Compound  Space group  Case  Functional  Remark  Result  measured
LiFeO2  Pna21  -  a study of an altermagnet's splitting in HSE06 (with r²SCAN+U's k-mesh correction)  from a coarse k-mesh  HSE06-calculated average altermagnetic (AM) splitting of opposite-spin bands 0.022 eV  -
CuAu$_{7}$  Im-3m, #229  -  r2SCAN meta-GGA  -  enthalpy of formation 0.04 eV atom⁻¹  -
AuI$_{2}$  C2/m, #12  -  r²SCAN+D4  -  enthalpy of formation 0.01 eV atom⁻¹  -
LiFeF4  P-421m  -  PBE+U  -  enthalpy of formation -2.83 eV atom⁻¹  -
LaGdSb  I4/mmm, #139  -  r2SCAN meta-GGA  -  calculated energy band gap 0.00 eV  -
Ba$_{2}$CeUO$_{6}$  C2/m, #12  -  r²SCAN+U  -  total magnetic moment per atom 0.00 Bohr magnetons per atom  -
Y$_{3}$B$_{10}$C$_{4}$  Amm2, #38  spin polarization neglected  r2SCAN meta-GGA  -  crystal density 3.98 g/cm^3; cohesion energy 6.58 eV atom⁻¹; total DOS at the Fermi energy 0.17 per eV per atom  -
alpha-BiBO  C2, #5  -  r2SCAN meta-GGA  -  crystal density 4.93 g/cm^3; energy relative to competing phases 6 meV per atom; cohesion energy 6.05 eV atom⁻¹  density 4.896 g/cm³
CeScCSe  P6$_{3}$mc, #186  -  GGA-PBE  -  total magnetic moment per atom 0.17 Bohr magnetons per atom  -
Ba12Ni2Sn3  I4/mmm  -  r2SCAN meta-GGA  -  enthalpy of formation -0.33 eV atom⁻¹  -
Cs$_{2}$PbBr$_{6}$  Fm-3m, #225  -  HSEsol  -  enthalpy of formation -1.23 eV atom⁻¹  -
Li$_{3}$TaS$_{4}$  I-42m, #121  -  r²SCAN+rVV10  -  mean atomic volume 21.3 A^3/atom  -
SrReO3  Imma  -  BEEF-vdW  -  enthalpy of formation -2.07 eV atom⁻¹  -
Ba$_{2}$HgAs$_{2}$  Cmce, #64  -  r²SCAN+rVV10  -  crystal density 5.66 g/cm^3; energy relative to competing phases 67 meV per atom; cohesion energy 3.29 eV atom⁻¹  -
Y$_{3}$Cu$_{3}$Sb$_{4}$  I-43d, #220  -  r²SCAN+rVV10  -  enthalpy of formation -0.85 eV atom⁻¹  -
AlOCl  Pmmn  -  r²SCAN+rVV10  -  E$_{exfol}$ 14.7 meV Å⁻²  -
Rb2NiFeCl6  P4/mmm  -  r²SCAN+U+rVV10  -  calculated minimum direct energy gap 1.87 eV  -
SrAgAs  P6$_{3}$/mmc, #194  element: Sr  a learned potential, harmonic, on a structure that the potential relaxed and DFT didn't  -  frequency of the softest zone-centre optic mode with a machine-learning interatomic potential (negative when imaginary) 57 cm^-1; highest zone-centre mode wavenumber from an ML force field neglecting LO/TO splitting 187 cm^-1; lowest phonon frequency at cell-doubling wavevectors from a machine-learning potential (negative if imaginary) 44 cm^-1; MLIP minimum phonon frequency ω$_{min}$ (negative if imaginary, otherwise 0) 0 cm^-1; highest phonon wavenumber calculated with a machine-learning force field 217 cm^-1; mean phonon frequency ⟨ω⟩ (MLIP) 117 cm^-1  -
Li5Ni2F12  R3  -  r²SCAN+U  -  crystal density 3.48 g/cm^3  -
Sc$_{2}$CuAuSi$_{2}$  P3m1, #156  -  r2SCAN meta-GGA  -  mean atomic volume 16.7 A^3/atom  -
MgAu$_{2}$  Cmmm, #65  -  r2SCAN meta-GGA  -  mean atomic volume 17.4 A^3/atom  -
NbSbO$_{4}$  Cc, #9  -  r2SCAN meta-GGA  -  mean atomic volume 13.7 A^3/atom  NbSbO4 (Pna21): volume 13.47 Å³/atom (diffraction)
KNiTeO$_{6}$  P312, #149  -  r²SCAN+rVV10  -  crystal density 4.16 g/cm^3; energy relative to competing phases 122 meV per atom; cohesion energy 3.91 eV atom⁻¹; total DOS at the Fermi energy 0.35 per eV per atom  -
Ba2TiPoO6  R3m  -  HSE06 hybrid DFT  -  calculated minimum direct energy gap 3.81 eV; crystal density 6.99 g/cm^3; energy relative to competing phases 26 meV per atom  -
RhO(OH)  R3m  -  r²SCAN+rVV10  -  total magnetic moment per atom 0.00 Bohr magnetons per atom  -
Ru$_{2}$HfSi  Fm-3m, #225  -  GGA-PBE  -  mean atomic volume 14.8 A^3/atom  -
BaZnAl  P-6m2  -  r2SCAN meta-GGA  -  enthalpy of formation -0.20 eV atom⁻¹  -
NaMgBO$_{3}$  C2/c, #15  -  HSE06 hybrid DFT  -  calculated energy band gap 5.66 eV  -
K6Au3Bi  Fm-3m  -  r2SCAN meta-GGA  -  enthalpy of formation -0.09 eV atom⁻¹  -
Ag$_{3}$Au$_{2}$In$_{5}$Se$_{10}$  P1, #1  -  r²SCAN+rVV10  -  crystal density 6.32 g/cm^3; cohesion energy 3.31 eV atom⁻¹  -
barium disulfate  P2/c, #13  -  HSE06 hybrid DFT  -  mean atomic volume 17.1 A^3/atom  -
MgMnPN$_{3}$  Cc, #9  -  r²SCAN+rVV10  -  max. atomic moment 3.85 μB; net magnetization 0.00 T; magnetic energy difference ΔE = E$_{other}$ − E$_{FM}$ (lowest-energy other order) -145.7 meV per magnetic atom  -